Computed values

tetradymite Bi₂Te₂S
functional: HSE06+D3
calculated Eg^dir: 0.709 eV
observed: band gap 0.22 eV (polycrystal, from the Seebeck coefficient against temperature)

FeLiS₂ [I4̄2d]
functional: evGW@r2SCAN
calculated Eg^dir: 3.768 eV

B₆NP₄As [P3m1], at 10 GPa
functional: r2SCAN0
calculated Eg^dir: 2.006 eV

Zn₃HgS₂Se₂ [R3m]
functional: DFT (PBEsol)
remark: doubtful: the gap is so narrow that the bands may be crossed or inverted
calculated Eg^dir: 0.109 eV

Al₂HfF₈ [C2/m], (010) plane strained biaxially by +2%
functional: evGW@r2SCAN
calculated Eg^dir: 7.709 eV

CS₂ [R3̄c]
functional: rVV10
calculated Eg^dir: 2.728 eV

SnPb₂O₄ [I4/mmm], at 12 GPa
functional: GW (G0W0@PBEsol)
calculated Eg^dir: 2.761 eV

La₂MgGeO₆ [R3̄], (0001) plane strained biaxially by -2%
functional: hybrid DFT (HSE06)
calculated Eg^dir: 6.208 eV
E(ε) − E(0): 11.27 meV/atom
average in-plane normal stress (+ tensile, − compressive): -7.677 GPa

ScGaN2 [P3m1]
functional: GW (G0W0@PBE)
calculated Eg^dir: 3.203 eV

Hg₂Cd₂MgTe₅ [Imm2]
functional: SCAN+rVV10
calculated Eg^dir: 0.371 eV

Ga2B2P3Sb [R3m]
functional: v2-sregTM
calculated Eg^dir: 0.653 eV

BiInCs₂I₆ [Fm3̄m], (111) plane strained biaxially by +3%
functional: evGW0@PBEsol
calculated Eg^dir: 1.148 eV

Mg2Al2Se5 [P-3m1], +3% shear strain between [1-100] and [0001]
functional: rev-vdW-DF2
calculated Eg^dir: 1.124 eV

InAl₃Ga₄As₆Sb₂ [Cm], uniaxially strained by +2.4% along [100], zero transverse strain
functional: GLLB-SC
calculated Eg^dir: 0.656 eV

WCa₃O₆ [P2₁/c], ε_[100] = +2.4%, uniaxial
functional: MS2
calculated Eg^dir: 3.435 eV

Zn₇MgO₈ [Cm]
functional: DFT (PBEsol)
calculated Eg^dir: 0.971 eV

Sb₂STe₂ [Cm], at 3 GPa
functional: rev-vdW-DF2
remark: doubtful: the gap is so narrow that the bands may be crossed or inverted
calculated Eg^dir: 0.271 eV

AlGaSe₂ [P6̄m2], in the unit cell of GaAlTe₂
functional: HSE06+D3
calculated Eg^dir: 0.998 eV

C30H32N2O2 [P-1], at 3 GPa
functional: r2SCAN+D4
calculated Eg^dir: 0.904 eV

post-perovskite MgGeO3 [Cmcm], +0.5% biaxial strain in the (001) plane
functional: DFT (PBEsol)
calculated Eg^dir: 2.636 eV
observed: unstrained MgGeO3 (Pbca): optical gap 5.68 eV (polycrystal, 295 K, diffuse reflectance)

Al₂ZnO₄ spinel [Fd3̄m], ε_[110] = +1%, uniaxial
functional: hybrid DFT (HSE06)
calculated Eg^dir: 5.874 eV
reciprocal of the direction-averaged inverse hole effective mass: 1.124 m₀
E(ε) − E(0): 0.772 meV/atom
longitudinal stress in uniaxial tension (+) or compression (−): 2.873 GPa

C₆H₄BrNO [P2₁], at 1 GPa
functional: HSE06+D3(BJ)
calculated Eg^dir: 2.163 eV

MgGe₂ZnO₄ [Pmm2]
functional: hybrid DFT (HSE06)
calculated Eg^dir: 0.831 eV

Cs2PbBr4 [C2/m]
functional: DFT (PBEsol)
calculated Eg^dir: 2.877 eV

FeRuZrGe [F4̄3m]
functional: DFT (PBEsol)
remark: doubtful: the gap is so narrow that the bands may be crossed or inverted
calculated Eg^dir: 0.074 eV

Al₂In₂STe₃ [P3m1], (0001) plane strained biaxially by +2%
functional: r2SCANh
calculated Eg^dir: 1.097 eV

C₈H₉NSe [P1̄], at 1.5 GPa
functional: DD-RSH-CAM
calculated Eg^dir: 3.671 eV

antimonselite (Sb₂Se₃), shear strain of +1.5% between the [001] and [010] directions
functional: r2SCAN+D3(BJ)
calculated Eg^dir: 1.116 eV
observed: unstrained Sb2Se3 (Pnma): smallest direct gap 1.22 eV

SnCdK₂I₆ [R3], (0001) plane strained biaxially by -2%
functional: r2SCANh
calculated Eg^dir: 2.454 eV

C₄H₆Cl₁₀Ge₄ [P1̄]
functional: MS0
calculated Eg^dir: 4.667 eV

Cd2Si2Sb3P [C2]
functional: DFT (PBEsol)
calculated Eg^dir: 0.407 eV

Ge₃SeTe₂ [P3̄m1]
functional: HSE06@PBE
calculated Eg^dir: 0.576 eV